formula	space group	system	functional	remark	result	observed
Cd3Pb3S2Se4	P3m1	-	PBEsol	-	hole effective mass (harmonic mean over directions) 0.858 m_e	-
ZrTiSe₂Te₂	P3̄m1	-	OFR2	-	density of states within about 0.2 eV of the Fermi energy 0.472 states/eV per atom	-
UIrGa₅	P4/mmm	uniaxially strained by +1.5% along [100], zero transverse strain	SevenNet-0 (machine-learned potential)	-	wavenumber of the lowest-lying optical phonon at the Brillouin zone centre (negative if imaginary) 68.79 1/cm	-
TaFe₆In	P4/mmm	-	LAK	-	magnetic moment per atom 1.7 Bohr magnetons per atom	-
C5H8Te3	C2/c	at 4 GPa	r2SCAN+D3(BJ)	-	hole effective mass (harmonic mean over directions) 0.531 m_e	-
UCoGa₅	P4/mmm	+1.5% biaxial strain parallel to (001)	PBEsol	-	calculated electronic band gap 0.0 eV	unstrained UCoGa5 (P4/mmm): band gap 0 eV (a metal, no gap)
Al5PAs4	R-3m	-	r²SCAN	-	atomic volume 18 Å3/atom	-
ruthenium(VIII) oxide	C2/c	external pressure of 1.5 GPa	LAK	-	strong-absorption onset (α = 10 μm⁻¹) 2.999 eV; reflectance at 589 nm 20.99 %; refractive index n (λ = 589 nm) 2.691; extinction coefficient at 589 nm 0.000; refractive index n (λ = 193 nm) 1.905; extinction coefficient at 193 nm 1.499	-
InGa₂Al₃As₆	P3m1	-	GFN1-xTB (tight binding)	-	atomic volume 23 Å3/atom	-
Zr6GaSi	P-6m2	on the lattice of Ti6GaSi	r²SCAN	-	mean nearest-neighbour distance 2.735 Å; average distance from the Zr site to its 12 nearest neighbors 2.824 Å	-
Lu₂Cr₂C₃	C2/m	-1.6% biaxial strain parallel to (100)	PBEsol	doubtful: the average over energy may be far from the value at the Fermi level itself, and can even change the other way	density of states within about 0.2 eV of the Fermi energy 0.529 states/eV per atom	-
Al₇AsSb₆	I4̄m2	-	HSE06	-	elastic tensor component C33 89.77 GPa; elastic tensor component C44 42.76 GPa; Voigt-Reuss-Hill Poisson ratio ν_VRH 0.256; estimated Vickers hardness (empirical correlation) 5.134 GPa; vL (polycrystal) 4.995 km s⁻¹; isotropic aggregate VS 2.860 km s⁻¹	-
La₅ScP₆	C2/m	-	r²SCAN	-	average distance from the P site to its 6 nearest neighbors 2.979 Å	-
iron	R3̄m	-	PET-OMat-S (machine-learned potential)	-	atomic volume 10 Å3/atom	Fe (Im-3m): volume 11.64 Å³/atom (10 K, diffraction)
FeCoNi₂B₄	Pm	-	PBEsol	-	atomic volume 8 Å3/atom	-
Ag₂FeCuP₂O₈	P4̄	lattice fixed to that of Ag₂FeCuAs₂O₈	r²SCAN	-	isotropic aggregate VS 2.354 km s⁻¹; Debye characteristic temperature from elastic data 323.8 K	-